According to DFT-PBE, Cd3Se2Te2Zn (Cm) has a hole mass (harmonic mean over directions) of 0.129 m_e, a shear modulus (Hill average) of 15.73 GPa, a Young's modulus (Hill average) of 41.87 GPa, a Poisson's ratio (Hill average) of 0.331 and a longitudinal speed of sound in a polycrystal of 3.385 km/s.
According to optB86b-vdW, the 2H-CuO2Sc (11-20) surface (slab thickness = 8.0 Å) (remark: doubtful: it includes the strain energy of another functional's geometry) has a surface energy of 1.31 J/m².
At the GFN1-xTB (tight binding) level, MoNbS2Se2 (P-6m2) (remark: doubtful: it relaxed to a cell whose proportions differ from the given one's by over 8%) shows a density of states within about 0.4 eV of the Fermi level of 0.582 states/eV per atom.
At the DFT (LDA) level, the t-O2Zr (100) surface (slab thickness = 10.7 Å) shows an electron affinity of 2.60 eV. Experimentally, O2Zr (phase not stated) has an electron affinity of 2.5 eV.
At the DFT (LDA) level, BaHfO6Sc2 (Pmc21) shows an electron effective mass of 1.30 electron masses.
At the DFT-PBEsol level, a neutral Al-site vacancy (V_{Al}) (site 1 of 2) in Al2AsSb (C222) (supercell of 24 atoms) shows a theoretical widest gap near the Fermi level of 0.729 eV and a theoretical gap between filled and empty levels of 0.000 eV.
At the DFT-PBEsol level, a neutral S-on-Se antisite defect (S_{Se}) in a sheet of SSeW (supercell of 36 atoms) shows a height between the outermost atoms of 3.296 Å, a mean outward shift of the defect site's first shell of neighbours of -0.005 Å and a largest shift of a host atom of 0.046 Å.
According to DFT-PBE, an As dopant on a Sb site (As_{Sb}) in aurostibite (AuSb2) (1/16 substitution) has a substitution energy of 0.20 eV.
At the DFT-r2SCAN level, the AlCo2Ta (110) surface (P4/mmm) (slab thickness = 3.9 Å) (remark: doubtful: it includes the strain energy of another functional's geometry) shows a surface energy of 2.38 J/m².
At the DFT-PBEsol level, a neutral P-on-B antisite defect (P_{B}) (next to 2 N) in B3NP2 (Imm2) (30-atom supercell, elemental reference states) shows a formation energy of 1.68 eV.
At the DFT (LDA) level, the As2GaIn (010) surface (Cm) (slab thickness = 6.3 Å) (remark: doubtful: it includes the strain energy of another functional's geometry) shows a surface energy of 0.72 J/m².
At the DFT-PBE level, the C2NbTa (010) surface (C2/m) (slab thickness = 9.5 Å) shows a work function of 3.90 eV.
At the DFT (LDA) level, MnP4Rh (P2/m) shows a magnetic moment of 0.01 μB per atom.
According to DFT-PBEsol, the (110) surface of Li2AgPb (F-43m) (9.4 Å film) has a density of states within about 0.2 eV of the Fermi level of 0.386 states/eV per atom.
According to DFT-PBEsol, a B dopant on a C site (B_{C}) (next to 6 W) in C2N2TiW3 (P3m1) (1/8 substitution) has a substitution energy of -0.29 eV.
At the DFT-PBE level, the GeSi2Sn (11-20) surface (R3m) (H-terminated 6.2 Å slab) shows an electron affinity of 3.26 eV.
According to DFT-PBEsol, a neutral Se-on-Mg antisite defect (Se_{Mg}) in AlGaMgSe4 (I-4) (supercell of 35 atoms) has a theoretical widest gap near the Fermi level of 1.259 eV and a theoretical gap between filled and empty levels of 1.259 eV.
According to HSE06@PBE, the wurtzite CdTe (10-10) surface (slab thickness = 11.9 Å) has an electron affinity of 3.72 eV. Measurements on CdTe (F-43m) find an electron affinity of 4.28 eV.
According to RPBE+D3, the face-centered cubic Al (111) surface (slab thickness = 6.9 Å) has a surface energy of 1.04 J/m². In the lab, Al (Fm-3m) shows a mean surface energy of 1.08 J/m² (polycrystal).
According to DFT-PBE, the B8 AlAs (11-20) surface (slab thickness = 3.7 Å) (remark: doubtful: it includes the strain energy of another functional's geometry) has a surface energy of 0.18 J/m².
At the PBE+D3(BJ) level, a neutral W-site vacancy (V_{W}) in MoSe4W (P-3m1) (supercell of 36 atoms) (remark: doubtful) shows a net spin moment of the cell of 0.468 μB and a largest spin moment on one atom of 0.032 μB.
At the DFT (LDA) level, Cs2SnBr5Cl (I4mm) shows a highest zone-centre vibration of the computed cell of 268.2 cm⁻¹ and an energy of mixing from Cs2SnCl6 and Cs2SnBr6 in the Fm-3m structure of 3.668 meV/atom.
According to PBEsol+D3(BJ), the β-Ga2O3 (100) surface (C2/m) (slab thickness = 6.0 Å) (remark: doubtful: it includes the strain energy of another functional's geometry) has a surface energy of 0.97 J/m².
At the SevenNet-l3i5 (machine-learned potential) level, a neutral B-on-Ga antisite in GaBNSb (R3m) (28-atom cell, from the pure elements) (remark: doubtful: it includes the strain energy of another functional's geometry) shows a formation energy of 0.85 eV.
At the DFT-PBEsol level, the As2CdFeNa2 (001) surface (P-4m2) (slab thickness = 7.2 Å) shows a surface energy of 0.24 J/m².
According to SevenNet-l3i5 (machine-learned potential), GeNa4S6Si (Cm) has an elastic Debye temperature of 246.4 K.
At the DFT-PBEsol level, the FeMnNiPt (11-20) surface (R3m) (slab thickness = 4.0 Å) (remark: not the ground state) shows a surface energy of 2.32 J/m².
At the PW91 level, AgNa3SSb4Se7 (Cm) shows an electron effective mass of 0.17 electron masses.
According to AM05, the AgAl2Cu2Ni (110) surface (P4mm) (slab thickness = 8.6 Å) (remark: doubtful: it includes the strain energy of another functional's geometry) has a surface energy of 1.53 J/m².
According to optB88-vdW, a sheet of GaAsP2Se6 (R3) (4 layers) (remark: doubtful) has an ionization energy of 5.22 eV.
At the SevenNet-0 (machine-learned potential) level, a neutral monovacancy (V_{Ge}) (site 2 of 2) in 4H-Ge (P63/mmc) (32-atom supercell, elemental reference states) shows a formation energy of 1.08 eV.
According to DFT-PBEsol, the NbO4Ti (100) surface (Cmmm) (slab thickness = 6.6 Å) has a mean distance to the nearest neighbour of 1.896 Å, a distance between the film's outermost nuclei of 6.225 Å and a shortest distance between two atoms of 1.808 Å.